Calculated properties

crystal; symmetry; system; functional; remark; average volume per atom [Å³/atom]; experiment
monoclinic Ag₃HfF₇; #8; uniaxial strain ε = -1.2% along [100]; r²SCAN; -; 14; -
orthorhombic CdNi₂; #62; -; MACE-MPA-0 (machine-learned potential); -; 14; -
monoclinic NiAg₂Sn₄; #12; -; optB88-vdW; -; 23; -
Ti5Mo3; P4/mmm; -; PBEsol; doubtful: it relaxed to a cell whose proportions differ from the given one's by over 8%; 16; -
monoclinic Pt₇In₃; #12; -; r²SCAN; -; 17; -
La3RuSn; Pm-3m; -; optPBE-vdW; -; 33; -
cubic CoLi₇; #225; -; HSE12; "not the ground state; doubtful"; 18; -
cubic Ba₂FePtO₆; #225; (110)-plane biaxial strain: +1.6%; PBEsol; -; 13; -
ScFeC2; Amm2; +0.8% biaxial strain in the (001) plane; LDA; -; 10; -
Ti3Mo4; I4/mmm; +0.8% biaxial strain in the (001) plane; HSEsol; -; 16; -
orthorhombic C₁₀H₄F₂O₂Se; #62; -; rVV10; -; 11; -
rhombohedral CdHg₂Zn₂S₅; #160; pressurized to 8 GPa; PBEsol; -; 20; -
tetragonal AgCu₂AsSe₄; #121; -; r2SCAN+D4; -; 22; -
wurtzite magnesium sulphide; -; -; PBE0; -; 23; MgS (Fm-3m): volume 17.61 Å³/atom (diffraction)
monoclinic SnSeTe; #12; (100)-plane biaxial strain: -0.5%; PBEsol; -; 27; -
rhombohedral Ca₂OsBiO₆; #148; (0001)-plane biaxial strain: -2%; HSE06; -; 13; -
tetragonal TiRh; -; (001)-plane biaxial strain: -1%; r2SCAN-L; -; 15; unstrained TiRh (P4/mmm): volume 14.95 Å³/atom (diffraction)
monoclinic GaSeBr₇; #7; uniaxial strain ε = +2% along [100]; SevenNet-l3i5+D3(BJ) (machine-learned potential); -; 34; unstrained GaSeBr7 (Pc): volume 33.69 Å³/atom (208 K, diffraction)
orthorhombic HfSi₂O₆; #21; pressurized to 20 GPa; MACE-MPA-0 (machine-learned potential); -; 10; -
Pb2ZrSnO6; P4/mmm; -; HSE06; -; 14; -
rhombohedral Mn₃GaVSe₈; #160; (0001)-plane biaxial strain: +1%; MACE-MPA-0 (machine-learned potential); -; 22; -
monoclinic Ga₂P₂Se₃Te₃; #10; -; LDA; -; 23; -
beta-lithium orthotantalate; -; uniaxial strain ε = -1% along [100]; MACE-MPA-0 (machine-learned potential); -; 10; unstrained Li3TaO4 (C2/c): volume 9.43 Å³/atom (293 K, diffraction)
cubic Rb₃CoH₆; #225; (111)-plane biaxial strain: -1.2%; MS2; -; 15; -
YPdAl5; P4/mmm; -; r²SCAN; -; 18; -
cubic ZrMnRhGe; #216; -; HSE06; -; 15; -
monoclinic TaPt₃Se₈; #12; -; r2SCAN+D3(BJ); -; 22; -
tetragonal Mn₃CoSn₄; #123; -; r²SCAN; -; 19; -
MnGa4; Im-3m; -; r²SCAN; not the ground state; 17; -
tetragonal CrPd₂Ag; #123; pressurized to 16 GPa; OFR2; -; 14; -
cubic RbVBr₆; #216; uniaxial strain ε = +4.5% along [001]; vdW-DF-cx; -; 32; -
tetragonal ZrScTi₂Ni₈Ga₄; #139; -; PBEsol; -; 13; -